Q: What does PBE+D3(BJ) give for a sheet of 1T-HfS2 (P-3m1) (3 layers)?
A: The cleavage energy is 0.4 J/m2.

Task: estimate the GGA-PBEsol result for the (100) surface of V3B4 (Immm) (7.4 Å film).
Answer: surface energy 4.1 J/m2

Q: What does rev-vdW-DF2 give for alpha-Cl3Mo (C2/m)?
A: The volume is 22 Å³/atom.
When Cl3Mo (C2/m) is measured, the volume is 22.22 Å³/atom (diffraction).

Task: estimate the r²SCAN result for the (100) surface of O4RuW (Cmmm) (6.8 Å thick layer).
Answer: calculated band gap 0.0 eV

Q: What does PBE+D3(BJ) give for a neutral Zr vacancy in Hf3Zr2Se10 (P-3m1) (45-atom cell) (remark: doubtful)?
A: The net spin moment of the cell is 0.200 μB and the largest spin moment on one atom is 0.021 μB.

Task: estimate the HSEsol result for a sheet of InTe.
Answer: electron affinity 3.6 eV

Task: estimate the non-SCC DFTB (tight binding) result for the (100) surface of O2Si (I41/amd) (3.5 Å thick layer).
Answer: surface energy 0.9 J/m2
When O2Si (phase not stated) is measured, the mean surface energy is 0.287 J/m² (surface free energy in vacuo).

Task: estimate the GGA-PBEsol result for the (0001) surface of Fe2O3 (R-3c) (4.4 Å thick layer) (remark: doubtful).
Answer: work function 4.0 eV
In experiments on Fe2O3 (α, R-3c), the work function is 4.5 eV (single crystal, (0001) face, ion-bombarded surface).

Task: estimate the GGA-PBE result for the (100) surface of RuCuAl4 (I422) (5.9 Å film) (remark: doubtful: it includes the strain energy of another functional's geometry).
Answer: surface energy 1.7 J/m2

Task: estimate the GGA-PBEsol result for a neutral V_{In} center (site 2 of 2) in Ga2InN3 (P3m1) (cell size N_atoms = 36) (remark: doubtful: the moment doesn't fit the electron count, so bands are partly filled on this k-mesh).
Answer: net spin moment of the cell 2.75 μB and largest spin moment on one atom 0.515 μB

Task: estimate the PBE+SOC result for a (110) film of RuZr (ca. 11 Å thick, outermost ruthenium exchanged for cobalt).
Answer: density of states within about 0.2 eV of the Fermi level 0.563 states/eV per atom

Q: What does GGA-PBE give for a (110) film of NTi (ca. 8 Å thick, outermost titanium exchanged for tantalum)?
A: The mean distance to the nearest neighbour is 2.113 Å, the height between the outermost atoms is 6.169 Å and the distance from a replaced site to the nearest atom of the rest of the film is 2.103 Å.

Task: estimate the r²SCAN result for the (110) surface of MgAgAs-type AuScSn (11.3 Å thick layer).
Answer: work function 4.2 eV

Q: What does GGA-PBEsol give for a S_{N} center (next to 3 Si) in ordered Ge1.5Si1.5N4 (R3) (site fraction 1/16)?
A: The lattice constant a is 9.593 Å, the lattice constant c is 5.788 Å, the mean distance from the doped site to its 3 nearest neighbours is 2.195 Å and the change in volume per atom is 5.195 %.

Q: What does r2SCAN+D3(BJ) give for Hf2ZrSe3Te3 (P3m1)?
A: The density of states within about 0.4 eV of the Fermi level is 0.171 states/eV per atom.

Q: What does PBE+D3(BJ) give for a neutral O interstitial in theta-Al2O3 (C2/m) (30-atom cell, O-rich) (remark: doubtful: it includes the strain energy of another functional's geometry)?
A: The defect formation energy is 2.3 eV.